Computed values

| compound | space group | functional | result | experimental value |
|---|---|---|---|---|
| La3Mg | P4/mmm, #123 | DFT (PBE) | modulus of rigidity 18 GPa; Young modulus 44 GPa | - |
| Cs3HgCd2P3 | Pmmn, #59 | r2SCAN+rVV10 | modulus of rigidity 17 GPa; Young modulus 42 GPa | - |
| chromium diboride | P63/mmc, #194 | r2SCAN meta-GGA | modulus of rigidity 133 GPa; Young modulus 345 GPa | CrB2 (P6/mmm): shear modulus = 175 GPa (single crystal, 300 K, rectangular parallelepiped resonance), Young's modulus = 540 GPa |
| Rb3Pt4In3 | Cmmm, #65 | r2SCAN meta-GGA | modulus of rigidity 13 GPa; Young modulus 37 GPa | - |
| ZrPtGe | Pnma, #62 | r2SCAN meta-GGA | modulus of rigidity 88.5 GPa; Young modulus 228 GPa | - |
| CsP2ON3 | Imma, #74 | r2SCAN+rVV10 | modulus of rigidity 75 GPa | - |
| Gd2NbPt5Se | P4/nmm, #129 | r2SCAN meta-GGA | modulus of rigidity 68 GPa; Young modulus 176 GPa | - |
| MnP9F2 | P-3m1, #164 | r2SCAN+rVV10 | modulus of rigidity 28 GPa; Young modulus 67 GPa | - |